First-principles data

Task: estimate the DD-r2SCANH with spin-orbit coupling result for chalcopyrite GaCuTe₂ (I4̄2d, No. 122).
Answer: calculated band gap 1.08 eV
As measured, GaCuTe2 (I-42d) has a band gap of 1.2 eV.

Task: estimate the HSEsol result for chalcopyrite MgGeP₂.
Answer: calculated band gap 1.94 eV
Experiment gives MgGeP2 (sphalerite, F-43m) a band gap of 2.0 eV.

Q: What does hybrid DFT (HSE06) give for Mg2GaCr3S8 (R-3m)?
A: The calculated band gap is 2.38 eV.

Q: What does hybrid DFT (HSE06) give for YPSe₄ (P1̄, No. 2)?
A: The calculated band gap is 1.78 eV.